Computed values

At the PBE+D3(BJ) level, S [P3_221, #154] (under 3 GPa pressure) (remark: without LO-TO splitting) shows a highest optical phonon frequency at Γ of 436 cm^-1. In the lab, S (orthorhombic (rhombic), Fddd) at ambient pressure shows a highest zone-centre phonon of 477 cm⁻¹ (100 K, Raman-active Ag internal mode, Raman scattering).
At the Stillinger-Weber (force field) level, CdHg7S6Te2 [P3m1] (remark: without LO-TO splitting) shows a highest optical phonon frequency at Γ of 359 cm^-1.
According to LDA, zinc-blende GaP [F-43m] (-1% uniaxial strain along [110]) (remark: without LO-TO splitting) has a highest optical phonon frequency at Γ of 372 cm^-1. As measured, unstrained GaP (zincblende, F-43m) has a highest zone-centre phonon of 365 cm⁻¹ (quoted experimental phonon frequency).
According to MACE-MPA-0 (machine-learned potential), AuTlTe2 [I-4m2] (-0.75% biaxial strain in the (001) plane) (remark: without LO-TO splitting) has a highest optical phonon frequency at Γ of 112 cm^-1.
According to MACE-MPA-0 (machine-learned potential), NiSi [Pmmn] (at 4 GPa) (remark: doubtful: it relaxed to a cell whose proportions differ from the given one's by over 8%; without LO-TO splitting) has a highest optical phonon frequency at Γ of 356 cm^-1. In experiments on NiSi (Pnma), the highest zone-centre phonon is 398 cm⁻¹ (film, Raman scattering at room temperature).
At the PBE level, PtTiZn2 [Fm-3m, #225] (remark: without LO-TO splitting) shows a highest optical phonon frequency at Γ of 246 cm^-1.
According to PET-OMAD-S+D3(BJ) (machine-learned potential), 4H-SiC [P63mc] (+2.4% biaxial strain in the (0001) plane) (remark: without LO-TO splitting) has a highest optical phonon frequency at Γ of 892 cm^-1. In the lab, unstrained SiC (3C (zinc blende), F-43m) shows a highest zone-centre phonon of 797.5 cm⁻¹ (292 K, FTIR reflectance).
According to PW91, Al2NP [P3m1, #156] (+1.2% strain applied along the [1-100] axis) (remark: doubtful: the k-mesh, or the interpolation on it, may be too coarse; without LO-TO splitting) has a highest optical phonon frequency at Γ of 629 cm^-1.
According to PBEsol, AlGaMgSe4 [I-4, #82] (remark: without LO-TO splitting) has a highest optical phonon frequency at Γ of 364 cm^-1.
At the PBE level, marcasite-type FeSe2 (+3% [001] uniaxial strain, lateral dimensions fixed) (remark: doubtful; without LO-TO splitting) shows a highest optical phonon frequency at Γ of 294 cm^-1.
According to AM05, CsCl-type CuPd ((001) biaxial strain, ε = +1%) (remark: without LO-TO splitting) has a highest optical phonon frequency at Γ of 230 cm^-1.
According to PBE, GaInN2 [P-4m2, #115] (remark: without LO-TO splitting) has a highest optical phonon frequency at Γ of 591 cm^-1.
According to GFN1-xTB (tight binding), InGaAlP3 [P3m1] (remark: without LO-TO splitting) has a highest optical phonon frequency at Γ of 388 cm^-1.
According to GFN1-xTB (tight binding), graphite (C) [P63/mmc] (+3% biaxial strain in the (0001) plane) (remark: doubtful: differences from other cells or methods may come from unequal k-meshes, smearings or other settings; without LO-TO splitting) has a highest optical phonon frequency at Γ of 1246 cm^-1. Measurements on unstrained C (graphite, P63/mmc) find a highest zone-centre phonon of 1588 cm⁻¹ (E1u infrared-active mode, infrared spectroscopy).
According to PBE+D3(BJ), As2SeTe2 [R3m, #160] (remark: without LO-TO splitting) has a highest optical phonon frequency at Γ of 209 cm^-1.
According to PBEsol, GePt2SiTi2 [P-4m2, #115] (-3.6% strain applied along the [100] axis) (remark: without LO-TO splitting) has a highest optical phonon frequency at Γ of 341 cm^-1.